Crystal, Space group, System, Method, Volume per atom [A^3/atom], observed
InAlSb2 (indium aluminum antimonide), No. 8, -, PET-OMat-S (machine-learned potential), 26, -
YSnGe (yttrium tin germanide), No. 63, -, DFT (LDA), 22, -
yttrium indium oxide, No. 161, -, DFT (PBEsol), 13, YInO3 (P63cm): volume = 13.86 Å³/atom (diffraction)
NbCl4, C2/m, at 2 GPa, optB88-vdW, 23, NbCl4 (C2/m) at ambient pressure: volume = 24.57 Å³/atom (diffraction)
PbSi5Ge4C2, No. 8, +1% biaxial strain in the (001) plane, DFT (r2SCAN), 19, -
Sn3Sb2 (tin antimonide), No. 224, +2% biaxial strain in the (001) plane, DFT (PBEsol), 35, -
SnSrTi2O6 (tin strontium titanium oxide), No. 225, -, MACE-MPA-0+D3(BJ) (machine-learned potential), 12, -
Sc2ZnSnO6 (scandium zinc tin oxide), No. 187, -, MACE-MPA-0+D3(BJ) (machine-learned potential), 12, -
MgHg2ZnSe4 (magnesium mercury zinc selenide), No. 25, -, DFT (PBEsol), 27, -
rock-salt cesium iodide, -, -, DFT (PBEsol), 56, CsI (Pm-3m): volume = 47.62 Å³/atom (diffraction)
ZrTiN2 (zirconium titanium nitride), No. 123, -1% uniaxial strain along [001], MACE-MPA-0 (machine-learned potential), 11, -
Ge5SiN8, No. 216, -, DFT (PBE), 10, -